Calculated properties

Crystal, Symmetry, System, Functional, Remark, Result, measured
cubic Laves phase SrPd2, Fd-3m, -, r2SCAN, without LO-TO splitting, highest zone-center phonon 211 cm⁻¹, -
Rb2WI6, Fm-3m, -, PBE, -, density of states within about 0.2 eV of the Fermi level 1.183 states/eV per atom; shear modulus (Hill average) 4.00 GPa; Young's modulus (Hill average) 10.46 GPa; elastic constant C11 12.35 GPa; elastic constant C12 7.48 GPa; elastic constant C44 5.58 GPa, -
tetragonal bismuth oxybromide, P4/nmm, -, r2SCAN+rVV10, -, volume 20.9 Å³ per atom, volume = 20.64 Å³/atom (diffraction)
SnWO5, Cm, at 2.5 GPa, r2SCAN, -, hole mass (harmonic mean over directions) 5.080 m_e, -
WReS3Te, P2_1/m, -, r2SCAN+rVV10, -, formation energy -0.52 eV per atom, -
ordered Ge0.25Si0.75O2, Cmmm, -2.25% uniaxial strain along [010], HSE06+D3(BJ), -, calculated band gap 5.83 eV, -
ordered Sc0.25In0.5Al0.25N, P4mm, +1.6% uniaxial strain along [110], PBE, -, volume 11.8 Å³ per atom, -
CsMnAs2Te7, C2, -, PBE, -, density 4.558 g/cm³; mean distance to the nearest neighbour 2.809 Å; lattice constant a 10.91 Å; lattice constant b 10.31 Å; lattice constant c 8.146 Å; β of the conventional cell 101.9 °, -